compound & symmetry & theory & modulus of rigidity (G) [GPa] & Young's modulus E [GPa] & expt. \\
\hline
rhombohedral VCs4Cl6 & R-3c & r2SCAN+rVV10 & 10 & 26 & - \\
Ca3Pd4Ge4 & Immm & r2SCAN & 31 & 82 & - \\
rhombohedral As2Te3 & - & r2SCAN+D4 & 21 & 51 & - \\
triclinic OsGa20Sc11O48 & P1 & r2SCAN & 84 & 216 & - \\
monoclinic Ga2Sr3 & C2/m & r2SCAN+rVV10 & 14 & 35 & - \\
orthorhombic ZnPt2Ca2 & Immm & r2SCAN+rVV10 & 39 & 102 & - \\
trigonal ReLi2Br6 & P-31m & r2SCAN+rVV10 & 9 & 23 & - \\
cubic perovskite HfSrO3 & - & r2SCAN & 107 & 266 & HfSrO3 (Pnma): Young's modulus = 219.8 GPa (polycrystal); HfSrO3 (orthorhombic perovskite, Pnma): shear modulus = 87.9 GPa (ceramic, 298 K, 91% dense, ultrasonic pulse-echo) \\
monoclinic Al4Ta11 & P2/m & r2SCAN & 94 & 241 & - \\
ZnPo & F-43m & r2SCAN & 20 & 51 & - \\
monoclinic Sc6Sb5Se & C2/m & r2SCAN & 44 & 110 & - \\
AlGeTe & R-3m & r2SCAN & 16 & 38 & - \\